Simulation summary

Ti2AlB (P6_3/mmc)
functional: GGA-PBE
near-Fermi-level density of states (DOS, window half-width ≈ 0.2 eV): 0.681 states/eV per atom

TaHfC2 (P-3m1)
functional: GGA-PBEsol
near-Fermi-level density of states (DOS, window half-width ≈ 0.2 eV): 0.291 states/eV per atom
average Fermi velocity: 5.930 10⁵ m/s
Voigt–Reuss–Hill shear modulus: 170.0 GPa
Hill Young's modulus EH: 420.6 GPa
elastic tensor component C11: 505.1 GPa
elastic tensor component C12: 129.7 GPa
experiment: TaHfC2 (alloy, Fm-3m): Young's modulus = 523.8 GPa

B3N2P (I-4m2), +1% (100) biaxial strain
functional: GGA-PBEsol
computed band gap Eg: 1.0 eV

defect chalcopyrite ZnGa2S4
functional: GGA-PBEsol
bulk modulus B: 48 GPa